Computed values

According to PBEsol, ZnSiO3 (Ibam, no. 72) (uniaxial ε_[001] = +2%, ε⊥ = 0) has a calculated smallest direct gap of 3.470 eV.
Measurements on GaCuO2 (Pna21) find an optical gap of 1.47 eV (at an unstated temperature, by diffuse reflectance, on a powder). At the WC level, delafossite GaCuO2 (R-3m, no. 166) (applied [1-100]–[0001] shear of +3.38%) shows a calculated smallest direct gap of 1.655 eV.
According to HSE06, PbSnLa4O10 (P2/m, no. 10) (+1.5% strain applied along the [010] axis) has a calculated smallest direct gap of 2.745 eV, a hole mass (harmonic mean over directions) of 1.758 m_e, an energy relative to the unstrained cell of 2.268 meV/atom and a uniaxial stress, positive in tension of 3.509 GPa.
At the HISS+SOC level, Al6ScBSb8 (P3m1, no. 156) (remark: doubtful: the gap is so narrow that the bands may be crossed or inverted) shows a calculated smallest direct gap of 0.027 eV.
According to HSE06, Al2SSe2 (I41md, no. 109) (at 2 gigapascals) has a calculated smallest direct gap of 3.435 eV and a median energy of the optical transitions of 7.469 eV.
At the r2SCAN level, Na2PbZn2S4 (C2/m) shows a calculated smallest direct gap of 2.001 eV.
At the HSE06 level, ordered PbZn0.5Hg0.5Te2 (Cmmm, no. 65) shows a calculated smallest direct gap of 0.675 eV.
Experimentally, C30H12O4 (P-1) has an optical gap of 2.2 eV (film, UV-vis absorption onset). According to HSE06+D3(BJ), C30H12O4 (P-1, no. 2) has a calculated smallest direct gap of 1.988 eV.
According to SCAN+rVV10, PbCs2Te2 (Ibam, no. 72) (+1.2% biaxial strain parallel to (001)) has a calculated smallest direct gap of 1.777 eV.
According to M05-2X, MgRb2IBr3 (Immm, no. 71) (at 4.5 gigapascals) has a calculated smallest direct gap of 7.881 eV.
In experiments on unstrained SiO2 (P42/mnm), the optical gap is 8.75 eV (single crystal, 290 K, optical absorption threshold). At the HSE06 level, SiO2 (P21/c, no. 14) (-2% biaxial strain parallel to (001)) shows a calculated smallest direct gap of 7.553 eV.
According to TASK, Ga2Si2O7 (C2/m) (-3.6% uniaxial strain along [001], other dimensions held) has a calculated smallest direct gap of 6.022 eV.